{"formula": "Mg2PbSb4Si", "sg": "I-4, tetragonal", "case": "-0.8% (001) biaxial strain", "xc": "HSE12", "volume [Å³/atom]": 32.6}
{"formula": "CdHg4Se2STe2", "sg": "Cm", "xc": "optB88-vdW", "volume [Å³/atom]": 31.9}
{"formula": "CaN4RuSr3", "sg": "P1, triclinic", "xc": "DFT-HSE06", "volume [Å³/atom]": 17.5}
{"formula": "rocksalt GaTe", "sg": "Fm-3m, cubic", "xc": "DFT-HSE06", "volume [Å³/atom]": 25.1, "lab value": "GaTe (C2/m): volume 29.94 Å³/atom (diffraction)"}
{"formula": "BiInS2", "sg": "R3m, rhombohedral", "xc": "DFT-r2SCAN", "volume [Å³/atom]": 27.6}
{"formula": "Sn2CSi", "sg": "R3m", "xc": "DFT-HSE06", "volume [Å³/atom]": 19.4}
{"formula": "Mg2EuAs2", "sg": "P-3m1", "case": "-0.5% biaxial strain in the (0001) plane", "xc": "PBEsol+D3(BJ)+U", "volume [Å³/atom]": 22.9}
{"formula": "ordered SnS0.25Se0.5Te0.25", "sg": "P2/m, monoclinic", "xc": "HISS", "volume [Å³/atom]": 27.7}
{"formula": "IrMgMnZr", "sg": "F-43m, cubic", "xc": "DFT-PBEsol", "volume [Å³/atom]": 16.3}
{"formula": "ordered Hf0.5Ti0.5SSe", "sg": "P3m1, trigonal", "xc": "r²SCAN+rVV10", "volume [Å³/atom]": 22.6}
{"formula": "MnPd2Sn", "sg": "Fm-3m", "xc": "optB86b-vdW", "volume [Å³/atom]": 16.1, "lab value": "volume 16.25 Å³/atom (diffraction)"}
{"formula": "cubic perovskite CsCaBr3", "sg": "Pm-3m", "xc": "r²SCAN+D3(BJ)", "volume [Å³/atom]": 36.6}